First-principles data

## Cu2Bi2Al2S3Cl8 [P63/m]
hybrid DFT (HSE06) results
calculated minimum direct energy gap: 2.215 eV

## SnGeO4 [I-4m2], (100) surface, film 7.8 angstroms in thickness
AM05 results
calculated minimum direct energy gap: 1.843 eV

## indium arsenide, (110)-oriented film, roughly 13 Å in thickness, outermost As sites occupied by Sb
HSE06@PBE results
calculated minimum direct energy gap: 0.690 eV

## ScCdInO4 [R3m], (11-20) surface, film 3.4 angstroms in thickness
DFT-PBE results
calculated minimum direct energy gap: 2.138 eV

## In2SeS [P6_3mc]
HSE06@PBE results
calculated minimum direct energy gap: 1.305 eV

## marcasite ruthenium diphosphide, (010) surface, film 11.7 angstroms in thickness
HSEsol results
calculated minimum direct energy gap: 1.226 eV

## wurtzite-derived zinc silicon nitride, (100) surface, film 7.9 angstroms in thickness
GLLB-SC results
calculated minimum direct energy gap: 4.133 eV

## zinc-blende GaAs [F-43m], (110) surface, 4.0 Å film
LDA (VWN) results
calculated minimum direct energy gap: 1.645 eV
experiment: bulk GaAs (sphalerite, F-43m): band gap = 1.43 eV (at Γ)

## rock salt strontium selenide [Fm-3m]
PBEsol+D3(BJ) results
calculated minimum direct energy gap: 2.529 eV
experiment: smallest direct gap = 4.47 eV (NaCl structure, 2 K, at X)

## Sb2Se2Te [R3m], isolated sheet, 2L
DFT-PBEsol results
calculated minimum direct energy gap: 0.406 eV

## magnesium oxide, (001) surface, film 17.0 angstroms in thickness
HSE06+D3(BJ) results
calculated minimum direct energy gap: 4.962 eV
experiment: bulk MgO (Fm-3m): band gap = 7.6 eV

## aluminum nitride, (10-10) surface, film 13.5 angstroms in thickness
PW91 results
calculated minimum direct energy gap: 2.869 eV
experiment: bulk AlN (hexagonal, P63mc): band gap = 5.9 eV (293 K)

## MgHg2STe2 [P3m1], (11-20) surface, film 4.5 angstroms in thickness
hybrid DFT (HSE06) results
calculated minimum direct energy gap: 2.499 eV

## CuPt-ordered Ga2PAs, (11-20) surface, film 7.8 angstroms in thickness
HSEsol results
calculated minimum direct energy gap: 2.279 eV
experiment: GaP0.5As0.5 (alloy, F-43m): smallest direct gap = 2.04 eV (polycrystal, 1e+17 carriers per cm³, 300 K, electroreflectance)

## HZO [I4_1/a], (110) surface, film 5.4 angstroms in thickness
DFT-PBE results
calculated minimum direct energy gap: 2.913 eV

## ottemannite tin sesquisulfide [Pnma], (010) surface, film 7.6 angstroms in thickness
DFT-PBE results
calculated minimum direct energy gap: 1.722 eV

## α-silver gallium oxide, (11-20) surface, film 7.5 angstroms in thickness
DFT (LDA) results
calculated minimum direct energy gap: 0.643 eV
experiment: bulk AgGaO2 (Pna21): band gap = 2.2 eV (powder)

## MgZn3O4 [R3m], (11-20) surface, 4.8 Å film
HSEsol results
calculated minimum direct energy gap: 3.390 eV
experiment: MgZn3O4 (alloy, P63mc): band gap = 3.83 eV (film, optical absorption)

## SnSiGe2 [P3m1], (11-20) surface, 8.3 Å thick hydrogen-passivated film
DFT-PBE results
calculated minimum direct energy gap: 1.437 eV

## MgZnO2 [R-3m], (11-20) surface, 4.5 Å film
DFT-PBEsol results
calculated minimum direct energy gap: 0.363 eV
experiment: MgZnO2 (alloy, P63mc): band gap = 4.5 eV (film)

## gallium phosphide, (10-10)-oriented film, thickness ≈ 10 Å
DFT-PBEsol results
calculated minimum direct energy gap: 1.409 eV

## θ-alumina [C2/m], (110) surface, film 5.7 angstroms in thickness
DFT-PBE results
calculated minimum direct energy gap: 3.956 eV
experiment: bulk Al2O3 (sapphire, R-3c): band gap = 9.0 eV (300 K)

## Ga2AlN3 [P3m1], (11-20) surface, 8.0 Å film
hybrid DFT (HSE06) results
calculated minimum direct energy gap: 2.884 eV
experiment: Ga2AlN3 (alloy, P63mc): band gap = 4.09 eV (film, photoluminescence peak)

## Si5C3Ge2 [C2], (100) surface, film 15.3 angstroms in thickness
DFT (r2SCAN) results
remark: doubtful: the cells may differ in a second way, such as a distortion that only some of them made, so their differences needn't come from the stated change
calculated minimum direct energy gap: 0.594 eV